| Crystal | Space group | System | experimental value | Method | Result |
|---|---|---|---|---|---|
| wurtzite HgSe | - | - | HgSe (F-43m): volume 28.07 Å³/atom (diffraction) | vdW-DF2 | volume per atom 31.9 Å3/atom |
| L12 VPd3 | - | substitutional beryllium impurity at the palladium site (Be_{Pd}), 1 of 24 replaced | - | PBEsol+DMFT | max. long-lived d moment (PM state) 2.093 μ_B; max. d-shell μ_inst 2.626 μ_B |
| HfPd9Bi2 | #123 | neutral antisite bismuth on the palladium sublattice (BiPd) (site 1 of 4), cell size N_atoms = 24 | - | DFT-PBEsol | mean density of states in a window of roughly ±0.4 eV centred on E_F 0.698 states/eV per atom |
| Tl2MnCl2Br4 (101) surface | #139 | 17.1 Å thick layer | - | r2SCAN+rVV10 | net magnetization 0.33 Bohr magnetons per atom |
| SrAu2Sn2 | P4/nmm | - | - | PET-OMat-S (machine-learned potential) | volume per atom 26.0 Å3/atom |
| Ti3Ta3Ge4 | #5 | substitutional silicon impurity at the germanium site (SiGe) (site 2 of 3), 1 of 12 replaced | - | BLYP | mean density of states in a window of roughly ±0.4 eV centred on E_F 0.418 states/eV per atom |
| La5NO2SeS3 | #8 | - | - | DFT-PBEsol | hole effective mass m_h* harmonically averaged over directions 1.930 m_0; ΔE_mix vs. C2/m La5NO2S4 and C2/m La5NO2Se4 7.208 meV per atom |
| SrZnO2 (11-20) surface | #166 | 5.7 Å thick layer | - | MACE-MPA-0+D3(BJ) (machine-learned potential) | E_surf 0.81 J/m² |